Cd2Ge2PAs3 (space group C2) by PET-OMAD-S (machine-learned potential) -> lowest optical phonon frequency at Γ (imaginary shown as negative) 43.87 1/cm
MoPtNi2 (space group I-4m2) by HSE12s -> average DOS within approximately ±0.2 eV of the Fermi level 0.584 states/eV per atom, Fermi-surface average of vF 4.018 10⁵ m/s
ordered PbSi0.5Ge1.5 (space group Cm) by r2SCAN -> average volume per atom 28 Å^3/atom
TiIr5P (space group P4/mmm) by HISS -> average volume per atom 14 Å^3/atom
cubic Cu3N, +2.4% biaxial strain in the (110) plane by PBEsol (remark: without LO-TO splitting) -> highest optical phonon frequency at Γ 689 1/cm [measured: Cu3N (cubic anti-ReO3, Pm-3m): highest zone-centre phonon 629.1 cm⁻¹ (film, FTIR reflectivity and transmissivity)]
PdCo2InSb (space group P3m1) by PBEsol -> elastic constant C33 252.7 GPa, elastic constant C44 55.97 GPa, ν_VRH 0.327, isotropic aggregate VP 4.830 km s⁻¹, vt (polycrystal) 2.447 km s⁻¹, elastic Debye temperature θD 324.9 K
InGa2BP4 (space group R3m) by LDA -> ΔEf -0.1 eV/atom
Cs2MgPbS4 (space group I-42m) by PBEsol -> static dielectric constant ε0 8
Ag2HgGeS2Se2 (space group C2) by MS1 -> ΔEf -0.2 eV/atom
Y2SiSe (space group I41/amd) by LAK (remark: doubtful: it includes the strain energy of another functional's geometry) -> ΔEf -1.4 eV/atom
S (space group C2221), -0.75% biaxial strain in the (001) plane by rev-vdW-DF2 -> calculated band gap Eg 1.6 eV [measured: unstrained S (native sulfur, Fddd): band gap 2.6 eV (approximate)]
SrAl4S7 (space group C2/c), +2% uniaxial strain along [010], other dimensions held by DD-RSH-CAM -> calculated band gap Eg 4.7 eV
K2ScH5 (space group P4/mmm) by HSE06+BSE -> binding energy Eb of the lowest-energy direct exciton 1.893 eV, lowest optically allowed excitonic transition energy 1.904 eV
Mg2ScCu (space group F-43m) by MACE-MPA-0 (machine-learned potential) -> ΔEf -0.1 eV/atom
MgCd2Zn3Se6 (space group Pmm2) by rev-vdW-DF2 -> calculated min. direct gap 0.956 eV
In3Al2PAs4 (space group R3m) by PBEsol -> ΔEf -0.3 eV/atom